With r2SCAN+rVV10, we obtain for monoclinic MgV8O20 in Pm (remark: the magnetic order is undecided) a net magnetic moment of 0.07 μB per atom.
With DFT (r2SCAN), we obtain for hexagonal PdSe in P63/mmc a top edge of the filled d states of -1.32 eV.
Calculations on triclinic KCl5(131) in P-1 with r2SCAN+rVV10 yield a surface energy of 0.20 J/m².
With r2SCAN+U, we obtain for Mn2Sn3O8 in P63mc a shear modulus of 49 GPa and a Young's modulus of 130 GPa.
Calculations on tetragonal Sc2V2C3 in P4/mmm with DFT (r2SCAN) yield a volume of 12.1 Å³ per atom.
Calculations on orthorhombic Ba3InAs3 in Pnma with r2SCAN+rVV10 yield a bulk modulus of 35 GPa.
With r2SCAN+rVV10, we obtain for trigonal Na2SnAs2S6 in P-3 a formation energy of -0.67 eV per atom.
With AMSET (on r2SCAN's bands), we obtain for monoclinic Tl2ThTe3 in C2/m a mobility of electrons in the cell of 7.1 cm²/(V s) and a mobility of holes in the cell of 43.3 cm²/(V s).
Calculations on rhombohedral Na3PdIn3O8 in R-3m with DFT (r2SCAN) yield a calculated band gap of 2.08 eV.
Calculations on Fe2MoAl in Fm-3m with DFT (r2SCAN) yield a formation energy of -0.11 eV per atom.
Calculations on rock-salt MnO in Fm-3m with PBEsol+DMFT at 600 K, paramagnetic yield a largest instantaneous local moment along one axis by DMFT of 4.86 μB, a paramagnet's largest lasting local moment along one axis by DMFT of 4.84 μB and a gap of the paramagnet by DMFT of 2.95 eV. In the lab, it shows a band gap of 3.6 eV (298 K).
Calculations on orthorhombic La2RuC4 in Ibam with DFT (r2SCAN) yield a highest vibration at Γ, without the longitudinal shift of 1363 cm⁻¹.
With hybrid DFT (HSE06), we obtain for orthorhombic SrLu2Te4 in Pnma a calculated band gap of 1.48 eV.
Calculations on Rh2NiSn in Fm-3m with PBEsol+DMFT at 600 K with a fixed double counting, paramagnetic yield a paramagnet's gap by DMFT of 0.0 eV, a mass enhancement by DMFT of 2.23, an electronic heat capacity coefficient γ by DMFT, per formula unit of 34.7 mJ/(mol K²), a largest instantaneous local moment along one axis by DMFT of 1.16 μB and a paramagnet's largest lasting local moment along one axis by DMFT of 0.68 μB.
Calculations on the (10-1) surface of BaAl4Se7 in Pc with DFT (r2SCAN) yield a surface energy of 0.39 J/m².
With r2SCAN, quasi-harmonic to first order, we obtain for orthorhombic NaHgPO4 in Cmcm a mean linear thermal expansion at 300 K by r2SCAN of 16.6 10⁻⁶/K, a mean Grüneisen parameter at 300 K by r2SCAN of 1.35, a thermal pressure coefficient at 300 K by r2SCAN of 3.18 MPa/K, a thermal expansion along a at 300 K by r2SCAN of 20.9 10⁻⁶/K, a thermal expansion along b at 300 K by r2SCAN of 23.9 10⁻⁶/K and a thermal expansion along c at 300 K by r2SCAN of 5.1 10⁻⁶/K.
With DFT (r2SCAN), we obtain for rhombohedral Mn4Co5Ga in R-3m a shear modulus of 98 GPa and a Young's modulus of 248 GPa.
With r2SCAN+U, we obtain for rhombohedral InMoF6 in R-3 a shear modulus of 21 GPa and a Young's modulus of 50 GPa.
Calculations on MnPdGe in P-62m with DFT (r2SCAN) yield a volume of 15.4 Å³ per atom. Experimentally, MnPdGe (P-62m) has a volume of 15.17 Å³/atom (diffraction).
With DFT (r2SCAN), we obtain for cubic Co3CdN in Pm-3m a largest atomic moment of 1.25 μB, a magnetisation of 0.78 T, a size of the spin polarisation at Fermi level of 49 % and a lead of parallel spins over the best other order of 46 meV per magnetic atom.
Calculations on rhombohedral Ca3MoO6 in R-3 with hybrid DFT (HSE06) yield a calculated band gap of 4.02 eV.
Calculations on monoclinic MnIn2I8 in C2/c with r2SCAN+U+rVV10 yield a formation energy of -0.65 eV per atom.
With DFT (r2SCAN), we obtain for Ca4AsI5 in C2/m a calculated band gap of 2.34 eV.
With DFT (r2SCAN), we obtain for orthorhombic YScO3 in Ibca a calculated band gap of 4.54 eV. Measurements on YScO3 (amorphous) find a band gap of 6.0 eV (film).